First-principles data

According to LDA, Co2PtPd (space group P4/mmm, tetragonal) has a volume of 12.5 Å³ per atom. At the PBEsol level, Cs2RuCl5Br (space group I4mm, tetragonal) (+1.5% uniaxial strain along [100], other dimensions held) shows a net moment of 0.22 μB per atom. At the r2SCAN level, Cd2Ga2Sn3 (space group P-1, triclinic) (P-1 order with 50% unlike pairs) shows a lattice constant a of 4.145 Å, a lattice constant b of 6.952 Å, a lattice constant c of 7.074 Å, a density of 7.024 g/cm³ and a mean distance to the nearest neighbour of 2.921 Å. When MoO3 (Pnma) is measured, the band gap is 2.8 eV (powder, diffuse reflectance). According to HSE06, MoO3-II (space group P21/m) has a computed band gap of 3.19 eV. According to PBEsol, NaFe2Sb2 (space group I4/mmm, tetragonal) (+1.6% uniaxial strain along [100], other dimensions held) has a mean distance to the nearest neighbour of 2.708 Å, a shortest distance from Fe to its first shell of neighbours of 2.472 Å and a longest distance from Fe to its first shell of neighbours of 2.603 Å. At the PBEsol level, Zn2In2As2SeS (space group Pm) (+1.12% shear strain between [100] and [010]) shows a computed band gap of 0.00 eV. At the HSE06 level, NaAgMnTe2 (space group Cm, monoclinic) (at 1 GPa) shows a net moment of 0.00 μB per atom. According to SevenNet-0 (machine-learned potential), Bi2O2Te (space group I4/mmm) has a bulk modulus of 65 GPa. According to r2SCAN+D3(BJ), MoNbS4 (space group Amm2, orthorhombic) (remark: doubtful) has an energy relative to the Pmmn order of 7.259 meV/atom. At the MACE-MPA-0 (machine-learned potential) level, cubic CsHgCl3 shows a shear modulus (Hill average) of 11.20 GPa, a Young's modulus (Hill average) of 29.87 GPa, an elastic constant C11 of 45.13 GPa, an elastic constant C12 of 22.15 GPa, an elastic constant C44 of 11.02 GPa and a Poisson's ratio (Hill average) of 0.333. At the r2SCAN level, La4PdO7 (space group C2/m, monoclinic) (-4.5% uniaxial strain along [100]) shows a hole mass (harmonic mean over directions) of 2.109 m_e, an energy relative to the unstrained cell of 17.39 meV/atom and a uniaxial stress, positive in tension of -7.893 GPa. At the HSE12s+SOC level, C18H4Cl4As4S4 (space group P-1, triclinic) shows a computed smallest direct gap of 1.482 eV. According to MS1, Ca2AgAuAs2 (space group Amm2, orthorhombic) has a computed band gap of 0.00 eV. According to LAK, β-Cr2N (+3% uniaxial strain along [1-100], other dimensions held) has a density of states within about 0.2 eV of the Fermi level of 0.983 states/eV per atom. According to r2SCAN, LaNiSn2 (space group Cmcm, orthorhombic) (+0.8% biaxial strain in the (001) plane) has a lattice constant a of 4.567 Å, a lattice constant b of 18.45 Å, a lattice constant c of 4.521 Å, a density of 7.588 g/cm³, a mean distance to the nearest neighbour of 2.745 Å and a shortest distance from Ni to its first shell of neighbours of 2.492 Å. Measurements on unstrained TeO2 (Pbca) find a volume of 15.36 Å³/atom (diffraction). According to rev-vdW-DF2, β-TeO2 (space group Pbca, orthorhombic) (+1.6% uniaxial strain along [001]) has a volume of 15.2 Å³ per atom. At the r2SCAN level, MgPb4Zn2Te7 (space group Imm2, orthorhombic) shows a mean electron mass of 1.11 electron masses. According to HSE06, Sn3S4Te2 (space group P-3m1, trigonal) (on the lattice of Ti3S4Te2) has a computed band gap of 0.00 eV. At the r2SCAN level, Ag2HfS2Se (space group C2/m, monoclinic) (-2% uniaxial strain along [010]) shows a volume of 22.6 Å³ per atom. At the PBEsol level, CePt2Al3 (space group P6/mmm, hexagonal) (on the lattice of CeNi2Al3) shows a density of states within about 0.2 eV of the Fermi level of 0.788 states/eV per atom. According to DD-RSH-CAM, Ag3NbSe3Te (space group R3m, rhombohedral) has a computed smallest direct gap of 2.978 eV and a median energy of the optical transitions of 5.680 eV. According to SevenNet-0 (machine-learned potential), Mn2NiIn3 (space group P4/mmm, tetragonal) (+1% biaxial strain in the (110) plane) has an energy relative to the unstrained cell of 1.071 meV/atom and a mean in-plane stress, positive in tension of 0.973 GPa. At the r2SCAN level, FePt3Ni8 (space group P2/m, monoclinic) (+3% biaxial strain in the (100) plane) shows a net moment of 0.89 μB per atom. At the PET-OMAD-S (machine-learned potential) level, In4AlPSb4 (space group R3m, rhombohedral) shows a lowest optical phonon at the zone centre (negative if imaginary) of 27.07 cm⁻¹. At the TM level, Pd2GeS6 (space group C2/m, monoclinic) (remark: doubtful: it includes the strain energy of another functional's geometry) shows an energy of formation of -0.32 eV per atom. According to MACE-MPA-0+D3(BJ) (machine-learned potential), Li3NbO4 (space group C2/m) has a bulk modulus of 110 GPa. As measured, AgInSe2 (I-42d) has a volume of 27.27 Å³/atom (diffraction). At the SevenNet-0 (machine-learned potential) level, AgInSe2 (space group P42/m, tetragonal) shows a volume of 39.8 Å³ per atom. At the PBEsol level, Co5Ni4 (space group I4/mmm) shows an energy of formation of 0.00 eV per atom. According to r2SCAN, Sr3TiAl2O9 (space group P-3m1) has a volume of 11.3 Å³ per atom. In the lab, MgTe (F-43m) shows a = 6.42 Å (zincblende). In the lab, MgTe (wurtzite, P63mc) shows a density of 3.85 g/cm³. At the r2SCAN level, zincblende MgTe shows a lattice constant a of 6.460 Å, a density of 3.742 g/cm³, a mean distance to the nearest neighbour of 2.797 Å, a shortest distance from Te to its first shell of neighbours of 2.797 Å and a longest distance from Te to its first shell of neighbours of 2.797 Å. At the SCAN level, CsHgAlP2 (space group C2/m, monoclinic) (remark: doubtful: it includes the strain energy of another functional's geometry) shows an energy of formation of -0.37 eV per atom. According to PBEsol, ZrMnPd6 (space group P4/mmm) has a bulk modulus of 186 GPa.